First-principles data

- ordered PbS0.5Se0.5 (C2/m): DFT-PBEsol E_form -0.54 eV/atom
- CsCrP2Se7 (C2), at 2 GPa: revPBE magnetization M 0.27 Bohr magnetons per atom
- InLiO (P4/mmm), -2.25% biaxial strain in the (001) plane: DFT-r2SCAN mean density of states in a window of roughly ±0.2 eV centred on EF 0.114 states/eV per atom, strain energy 8.314 meV/atom, avg. in-plane stress (+ = tension) -4.484 GPa
- LuSBr, 2D sheet: DFT (LDA) calculated band gap 2.70 eV
- Zn7S2Se5 (R3m), +0.75% uniaxial strain along [0001]: DFT-PBE average volume per atom 22.7 A^3/atom
- NiAgCu2 (R-3m): WC average volume per atom 12.5 A^3/atom
- technetium dioxide (I41/amd): optB86b-vdW average volume per atom 12.4 A^3/atom
- Nb5Sn3 (I4/mcm): DFT-PBE mean density of states in a window of roughly ±0.4 eV centred on EF 0.562 states/eV per atom
- Sn2GeSe3 (P-3m1), -2.25% biaxial strain in the (0001) plane: MACE-MPA-0 (machine-learned potential) strain energy 4.540 meV/atom, avg. in-plane stress (+ = tension) -1.262 GPa
- C5Si7 (P3m1), +3.6% shear strain between [1-100] and [0001]: Tersoff (force field) strain energy -92.71 meV/atom, shearing stress 4.059 GPa
- Hf3S4Se2, 2D sheet, +1% uniaxial strain in its plane, at right angles to a shortest lattice vector: DFT (LDA) calculated minimum direct band gap 0.959 eV
- Pb3HfZr2O9 (P3m1), -1.5% biaxial strain in the (0001) plane: DFT-PBEsol lattice parameter along the a axis 5.764 Å, lattice constant c 7.378 Å, mass density 8.813 g cm⁻³, mean nearest-neighbour distance 2.101 Å, d_min(Hf–first shell) 2.007 Å, d_max from Hf to its first coordination shell 2.128 Å
- Sc3InO6 (R3), -3.6% uniaxial strain along [0001], other dimensions held: MACE-MPA-0 (machine-learned potential) strain energy 12.36 meV/atom, uniaxial stress (+ tensile, − compressive) -8.965 GPa
- ordered Sc0.125In0.875N (C2/m), -1% uniaxial strain along [001]: rev-vdW-DF2 (remark: doubtful: the gap is so narrow that the bands may be crossed or inverted) calculated band gap 0.11 eV
- W3TaSi5 (Cm): DFT (LDA) average volume per atom 14.2 A^3/atom
- niobium disulphide (P-3m1): DFT (LDA) mean density of states in a window of roughly ±0.2 eV centred on EF 0.531 states/eV per atom, average Fermi velocity 4.984 10⁵ m/s, shear modulus (VRH average) 44.72 GPa, aggregate Young's modulus Y (VRH) 106.5 GPa, elastic stiffness coefficient c11 184.9 GPa, elastic stiffness coefficient c12 35.89 GPa
- Sb2Te2Se, sheet, +4% biaxial strain in its plane: r2SCAN+D4 calculated minimum direct band gap 0.911 eV
- Fe7Ni (C2/m): DFT (LDA) lattice parameter along the a axis 9.111 Å, b-axis length 7.798 Å, lattice constant c 2.375 Å, mass density 8.979 g cm⁻³, mean nearest-neighbour distance 2.372 Å, lattice angle β of the conventional cell 99.82 deg
- Al3PAsSb (Imm2): SevenNet-0 (machine-learned potential) (remark: without LO-TO splitting) highest optical phonon frequency at Γ 377 cm^-1
- PtNiSi2 (Pmc21), +1.2% uniaxial strain along [010]: CHGNet 0.3.0 (machine-learned potential) average volume per atom 13.8 A^3/atom
- β-LaSc3B4O12 (R32): DFT-PBEsol calculated band gap 4.38 eV
- Hf3Si3N8 (R3): DFT-PBEsol directional harmonic mean hole mass ⟨1/mh*⟩⁻¹ 1.593 m_e
- CdHgSSe (R3m), +1.6% uniaxial strain along [0001]: Stillinger-Weber (force field) strain energy 1.713 meV/atom, uniaxial stress (+ tensile, − compressive) 1.307 GPa
- ordered In0.75Ga0.25P (P-43m): DFT-PBEsol average volume per atom 24.0 A^3/atom
- 4H-Ge (P63/mmc): DFT-r2SCAN average volume per atom 22.9 A^3/atom [experiment: Ge (Fd-3m): volume = 22.63 Å³/atom (diffraction)]
- PbSrIr2O6 (P-6m2): LAK average volume per atom 14.0 A^3/atom
- Ga4NPAs2 (R3m): DFT-PBEsol mass density 5.150 g cm⁻³, mean nearest-neighbour distance 2.239 Å, lattice parameter along the a axis 3.775 Å, lattice constant c 37.13 Å, mean first-shell distance at the Ga site 2.316 Å
- PbO (Pmn21): DFT (LDA) calculated band gap 1.63 eV [experiment: PbO (tetragonal, P4/nmm): band gap = 1.9 eV (indirect)]
- SnSi3CGe3 (Pm), +1% biaxial strain in the (001) plane: DFT-PBEsol mean density of states in a window of roughly ±0.2 eV centred on EF 0.161 states/eV per atom, strain energy 1.746 meV/atom, avg. in-plane stress (+ = tension) 1.497 GPa
- Ru2TaSn (Fm-3m), on the lattice of Ru2FeSn: MACE-MPA-0 (machine-learned potential) bulk elastic modulus 272 GPa
- zinc(II) selenide (P3m1): DFT-PBE average volume per atom 23.5 A^3/atom [experiment: ZnSe (F-43m): volume = 22.55 Å³/atom (diffraction)]
- SnGeO2 (Cmc21): DFT-HSE06 calculated band gap 2.22 eV